compound	symmetry	system	functional	remark	result	experimental value
Sn5C6Te3	P3m1	-	r²SCAN+rVV10	-	density ρ 5.24 g/cm3; E_compound − E_competing phases 120 meV/atom; cohesive energy E_c 5.08 eV per atom; D(E_F) 0.19 per eV per atom	-
Li2PdSi	F-43m	-	r2SCAN	-	electrical resistivity of a square nanowire 8 nm wide at 300 K (r2SCAN) 19.0 μΩ-cm	-
rhombohedral AlSbO3	R-3, rhombohedral	-	r²SCAN+rVV10	-	magnetization M 0.0 μ_B/atom	-
rhombohedral Mn2Pd4BiSb	R-3m, rhombohedral	-	PBE	-	computed E_gap 0.0 eV	-
cubic ordered In0.5Al0.5O	P2_13, cubic	-	HSE06	-	computed E_gap 2.2 eV	-
cubic MgAgAs	F-43m, cubic	-	HSE06	-	computed E_gap 0.2 eV	-
cubic NiBeSi	F-43m, cubic	-	PBEsol	-	intrinsic resistivity at 300 K 15 μΩ-cm	-
cubic LiIr2Si	Fm-3m, cubic	-	r2SCAN	-	electron–phonon coupling constant times mean square phonon energy in r2SCAN 131 meV²; Allen–Dynes logarithmic average frequency 20.9 meV	-
rhombohedral Sr4MgRe2O12	R-3m, rhombohedral	-	r2SCAN	without LO-TO splitting	maximum zone-center phonon frequency (no LO-TO splitting) 869 cm⁻¹	-
cubic Sr2ScAsO6	Fm-3m, cubic	temperature: 300	PET-OMAD, anharmonic (SCPH), static frequency at 300 K, on a structure that the potential relaxed and DFT didn't	-	static-limit frequency of the softest q = 0 optical phonon at 300 K from SCPH with a machine-learned force field -21 cm⁻¹	-
tetragonal Cs2BaF4	I-42d, tetragonal	-	r2SCAN	-	total (electronic + ionic) dielectric constant 14	-
cubic Rb2NaInI6	Fm-3m, cubic	-	r²SCAN+rVV10	-	effective mass of electrons 0.28 mₑ	-
orthorhombic AuTiTe5	Cmcm, orthorhombic	-	r²SCAN+rVV10	-	degree of current spin polarization (negative when minority-spin dominated) 0.0 %; RMS Fermi velocity v_F,rms 7.96 10⁵ m/s; minimum plasma energy ħω_p over all directions 0.31 eV; ρλ product 43.5 10⁻¹⁶ Ω m²; product of bulk resistivity and mean free path along the most favourable axis 20.2 10⁻¹⁶ Ω m²; highest plasma frequency ω_p in any direction 4.58 eV	-
monoclinic LiAgAs2Te4	C2/m, monoclinic	-	r²SCAN+rVV10	-	density ρ 6.19 g/cm3; cohesive energy E_c 2.82 eV per atom	-
orthorhombic K2CuP	Cmcm, orthorhombic	temperature: 600, doping: 21	r2SCAN	-	conductivity mass for n-type doping of 10²¹ cm⁻³ at 600 K 0.71 mₑ; n-type Fermi surface complexity factor N_v*K* (10²¹ cm⁻³, 600 K) 1.5; maximum n-type power factor along the best axis at 600 K (τ = 10 fs) 24.8 μW/(cm K²); conductivity mass for p-type doping of 10²¹ cm⁻³ at 600 K 4.92 mₑ; p-type Fermi surface complexity factor N_v*K* (10²¹ cm⁻³, 600 K) 0.8; doping-optimized p-type power factor along the most favorable axis at 600 K for a 10 fs scattering time 50.8 μW/(cm K²)	-
hexagonal LiAlGeO4	P6_422, hexagonal	-	r²SCAN+rVV10	-	computed E_gap 4.6 eV	-
cubic hafnium dihydride	-	-	r2SCAN	-	average volume per atom 9 A^3/atom	HfH2 (I4/mmm): volume = 8.77 Å³/atom (diffraction)
Mo6ReTc	P4/mmm	-	r2SCAN	-	formation enthalpy 0.0 eV per atom	-
lakargiite (calcium zirconate)	-	-	HSE06	-	computed minimum direct energy gap 5.68 eV; density ρ 4.63 g/cm3	density = 4.621 g/cm³ (perovskite type, X-ray cell volume)
trigonal Sc2AsCl2	P-3m1, trigonal	-	r²SCAN+rVV10	-	hyperbolic bandwidth 0.97 eV; CIE 1976 a,b chroma 18; CIE 1976 lightness (L*) 54; CIELAB a* -11; b* 14; lowest plasma energy ħω_p over all polarisations 0.54 eV	-
MgB2H6	R-3	-	HSE06	-	computed minimum direct energy gap 5.94 eV	-
orthorhombic Cu5SnSb3	Imm2, orthorhombic	-	r²SCAN+rVV10	-	average volume per atom 18 A^3/atom	-
monoclinic RbHClF	Cm, monoclinic	-	r2SCAN	without LO-TO splitting	maximum zone-center phonon frequency (no LO-TO splitting) 2626 cm⁻¹	-
monoclinic Cs2Ge2IBr5	Pm, monoclinic	-	r²SCAN+rVV10	-	conduction-band density of states effective mass 0.44 mₑ; smallest principal value of the conduction-band effective mass tensor 0.06 mₑ; maximum directional electron effective mass 1.38 mₑ; interband spacing to the next-higher band at the electron band edge 0.22 eV; valence-band DOS effective mass 0.13 mₑ; lowest hole effective mass in any crystal direction 0.07 mₑ	-
Rb2W4O13	P-3	no spin	r2SCAN	-	density ρ 6.57 g/cm3; cohesive energy E_c 6.07 eV per atom	-
cubic V3AlC	Pm-3m, cubic	wavelength: 450, thickness: 10	PBEsol, for the best-conducting or the mean polarisation	-	lowest plasmon excitation energy (polarization-averaged or polarized along the best-conducting direction) 19.15 eV	-
monoclinic BiSbAsF9	C2, monoclinic	-	r²SCAN, at 0 K, by one route	-	spontaneous electric polarisation (P_s) 39.9 μC cm⁻²	-
brannerite-type ZnV2O6	C2/m	-	derived from perturbation theory for the dielectric response (r²SCAN)	-	largest principal refractive index 2.50; largest principal component of the Born dynamical charge on vanadium 6.83 e	-
trigonal ZrSn2SeS5	P3m1, trigonal	-	r²SCAN+rVV10	-	density ρ 4.48 g/cm3; E_compound − E_competing phases 26 meV/atom; cohesive energy E_c 4.35 eV per atom	-
rhombohedral LiBiTi2O6	R3, rhombohedral	-	HSE06	-	magnetization M 0.0 μ_B/atom	-
cubic ScRh2Al	Fm-3m, cubic	-	PBEsol	-	electron-phonon resistivity at 300 K along the direction of highest conductivity 7.83 μΩ-cm; ratio of the resistivity along the least conductive direction to that along the most conductive 1.00; electron-phonon resistivity at 77 K in the Ziman approximation 0.91 μΩ-cm; relative temperature coefficient of the electron-phonon resistivity, d(ln ρ)/dT, at 300 K 0.39 % per K; Drude transport lifetime τ_tr at T = 300 K 87.6 fs; plasma frequency (PBEsol) 2.67 eV	-
monoclinic Mg3Ir2H7	C2/m, monoclinic	-	PBEsol	-	formation enthalpy -0.4 eV per atom	-